First-principles data

* GaBSb2 (R3m), (11-20) face, 6.0 Å film: r²SCAN (remark: doubtful: it includes the strain energy of another functional's geometry) surface energy 0.52 J/m²
* HfPtSSe3 (Pm), isolated sheet, 1 layer: HSE06 (remark: doubtful) electron affinity 4.56 eV
* Ti2HfCN2 (P3m1): PET-MAD-S 1.6 (machine-learned potential) formation energy -1.70 eV per atom
* GaVC2 (P3m1), substitutional mercury on the gallium site (4-fold site), 1 in 8: LDA density of states within about 0.4 eV of the Fermi level 0.397 states/eV per atom
* magnesium metastannate (C2/m): HSE06@PBE calculated band gap 3.41 eV [experiment: MgSnO3 (phase not stated): optical gap = 3.38 eV (film, direct allowed, spray-deposited from 1:1 Mg:Sn solution, annealed at 500 C, Tauc plot)]
* zinc-blende gallium(III) phosphide (F-43m): LDA calculated smallest direct gap 1.758 eV [experiment: smallest direct gap = 2.74 eV (gap at the Γ point)]
* ReSTe (R3m), isolated sheet, 4 layers: LDA (VWN) density of states within about 0.2 eV of the Fermi level 0.773 states/eV per atom
* IrPtO4 (Cmmm): MACE-MPA-0 (machine-learned potential) lowest optical phonon at the zone centre (negative if imaginary) 64.74 cm⁻¹
* metallic lead, (0001)-oriented slab, about 15 Å thick, with Sn for the outermost Pb: PBE work function 3.98 eV
* silicon disulfide (P2_1/c), isolated sheet, 3 layers: PBE+D3 (remark: doubtful) mean electron effective mass 0.91 electron masses
* ordered GaSb0.5P0.5 (P-4m2): PBE volume 25.2 Å³ per atom
* selenium (P3_121): PBE+D3(BJ) shear modulus (Hill average) 18.50 GPa, Young's modulus (Hill average) 45.29 GPa, elastic constant C11 35.20 GPa, elastic constant C12 9.67 GPa, elastic constant C13 26.03 GPa, elastic constant C33 97.98 GPa [experiment: shear modulus = 6.46 GPa (gray), Young's modulus = 23.4 GPa (trigonal, isotropic value calculated from elastic data), C11 = 18.7 GPa (hexagonal, single crystal, 300 K), C12 = 7.1 GPa (hexagonal, single crystal, 300 K), C13 = 20.2 GPa (at room temperature, on a single crystal), C33 = 74.1 GPa]
* aluminum monoselenide (C2/m), isolated sheet, 2 layers: PBE0@PBE electron affinity 2.91 eV
* ordered Ta1.5Nb0.5O5 (Pm), neutral interstitial niobium, 28-atom cell: PBEsol (remark: doubtful: the moment doesn't fit the electron count, so bands are partly filled on this k-mesh) net spin moment of the cell 0.869 μB, largest spin moment on one atom 0.194 μB
* BN (P-6m2), sheet, 3 layers: revPBE (remark: doubtful: it includes the strain energy of another functional's geometry) cleavage energy -0.24 J/m²
* beta-nickel monosulfide, (11-20) face, 14.1 Å film: PBEsol density of states within about 0.2 eV of the Fermi level 0.436 states/eV per atom
* YCoGa5 (P4/mmm), neutral cobalt vacancy defect, 28-atom cell: PBE density of states within about 0.4 eV of the Fermi level 0.400 states/eV per atom
* ScInAlN3 (Cm): mBJ calculated band gap 3.08 eV
* La5Pb3 (P63/mcm): PBEsol density of states within about 0.4 eV of the Fermi level 1.079 states/eV per atom
* Al4P2AsSb (Pm), Se substituting for As, 1 in 4: HSE06+D3(BJ) (remark: doubtful) net spin moment of the cell 0.000 μB, largest spin moment on one atom 0.000 μB
* B1 lanthanum arsenide, (001) face, 12.2 Å film: PBEsol (remark: doubtful) density of states within about 0.2 eV of the Fermi level 0.062 states/eV per atom
* rock-salt tin monotelluride: rSCAN (remark: doubtful: it includes the strain energy of another functional's geometry) formation energy -0.25 eV per atom [experiment: formation enthalpy = -61.2 kJ/mol (NaCl structure (B1), 298 K)]
* PaSO (F-43m), (110) face, 8.4 Å film: PBEsol surface energy -0.67 J/m²
* PtCuAl4 (I422), (100) face, 12.3 Å film: PBE work function 4.29 eV